{"compound": "IrCuAl4", "space_group": "P4/mmm", "method": "MACE-MPA-0 (machine-learned potential)", "lowest optical phonon at the zone centre (negative if imaginary) [cm⁻¹]": 92.62}
{"compound": "Cd4Hg2S3Se3", "space_group": "#164", "method": "r2SCAN", "density [g/cm³]": 7.450, "mean distance to the nearest neighbour [Å]": 2.777, "lattice constant a [Å]": 3.960, "lattice constant c [Å]": 19.43, "mean distance from the Hg site to its 6 nearest neighbours [Å]": 2.791}
{"compound": "LiMn2S4", "space_group": "#227", "system": "-0.75% axial strain in the [110] direction", "method": "PBE", "largest spin moment on one atom [μB]": 2.451, "energy relative to the unstrained cell [meV/atom]": 0.211, "uniaxial stress, positive in tension [GPa]": -0.541}
{"compound": "KAlHf2O6", "space_group": "#38", "method": "PBE", "density [g/cm³]": 6.035, "mean distance to the nearest neighbour [Å]": 2.031, "lattice constant a [Å]": 7.951, "lattice constant b [Å]": 5.652, "lattice constant c [Å]": 6.356, "mean distance from the Al site to its first shell of neighbours [Å]": 1.752}
{"compound": "Hf5C5O2", "space_group": "#12", "method": "MACE-MPA-0 (machine-learned potential)", "formation energy [eV/atom]": -1.31}
{"compound": "TaPO5", "space_group": "#15", "system": "-3.6% isotropic strain within the (100) plane", "method": "HSE06@PBE", "computed band gap [eV]": 5.68}
{"compound": "alpha-lithium metaborate", "system": "-0.75% axial strain in the [001] direction", "method": "PBEsol", "longest distance from O to its first shell of neighbours [Å]": 1.413, "mean transverse strain [%]": 0.030}
{"compound": "In2GaAs3", "space_group": "P3m1", "method": "PBE", "formation energy [eV/atom]": -0.25}
{"compound": "cadmium diphosphide", "space_group": "#98", "system": "+1.5% [110]/[001] shear strain", "method": "WC", "electron effective mass [m_e]": 0.33}
{"compound": "Au2CuSn3", "space_group": "P63/mmc", "method": "MACE-MPA-0 (machine-learned potential)", "volume [Å³/atom]": 22.3}
{"compound": "CSi7", "space_group": "#8", "system": "+1.5% isotropic strain within the (001) plane", "method": "PBEsol", "longest distance from C to its first shell of neighbours [Å]": 2.104, "strain normal to the (001) plane [%]": -1.101}
{"compound": "hcp zirconium", "method": "PBE", "density of states within about 0.2 eV of the Fermi level [states/eV per atom]": 1.016, "shear modulus (Hill average) [GPa]": 34.14, "Young's modulus (Hill average) [GPa]": 91.32, "elastic constant C11 [GPa]": 143.4, "elastic constant C12 [GPa]": 64.89, "elastic constant C13 [GPa]": 66.05, "measured": "shear modulus = 35.8 GPa (polycrystal), Young's modulus = 97.1 GPa (single crystal, Hill average of measured single-crystal constants), C11 = 143 GPa (hexagonal, single crystal, 298 K), C12 = 72.8 GPa (hcp, single crystal, 298 K), C13 = 65.3 GPa (single crystal, ultrasonic)"}
{"compound": "pyrochlore lutetium dititanate", "system": "-1% isotropic strain within the (001) plane", "method": "PBE", "energy relative to the unstrained cell [meV/atom]": 2.734, "mean in-plane stress, positive in tension [GPa]": -3.865}
{"compound": "vanadium(IV) sulfide", "space_group": "#164", "method": "r2SCAN+rVV10", "remark": "without LO-TO splitting", "highest zone-center phonon [cm-1]": 449, "measured": "highest zone-centre phonon = 390 cm⁻¹ (powder, 5 K, far-infrared absorption in a CsI pellet)"}
{"compound": "K2CuSb", "space_group": "#63", "system": "(001) biaxial strain, ε_∥ = +2%, ε_⊥ = 0", "method": "PBEsol", "computed smallest direct gap [eV]": 1.259}
{"compound": "CsLaTi2S6", "space_group": "P-6m2", "system": "at 4.5 GPa", "method": "PET-OMat-S (machine-learned potential)", "volume [Å³/atom]": 20.7}